Computed values

In experiments on N2 (Pa-3), the optical gap is 8.5 eV (film, 6 K, VUV absorption). N (Immm) was studied in r2SCANh, where its computed E$_{gap}$ equals 9.01 eV.
Within r2SCAN, LiHfRhGe (F$\bar{4}$3m) is found to have an average volume per atom of 14.9 Å³/atom.